Computed values

RbCl [Pm-3m], +3.6% uniaxial strain along [110]
functional: PBEsol
mean atomic volume: 30 A^3/atom
experimental value: unstrained RbCl (Fm-3m): volume 35.63 Å³/atom (diffraction)

trigonal LiCaAlF6 [P312]
functional: PET-MAD-S 1.6+D3(BJ) (machine-learned potential)
mean atomic volume: 11 A^3/atom
experimental value: LiCaAlF6 (P-31c): volume 11.63 Å³/atom (diffraction)

tetragonal Cd6STe5 [P-4m2]
functional: Stillinger-Weber (force field)
mean atomic volume: 32 A^3/atom

trigonal Ge3Si [P-3m1], +1% (11-20) biaxial strain
functional: Tersoff (force field)
mean atomic volume: 22 A^3/atom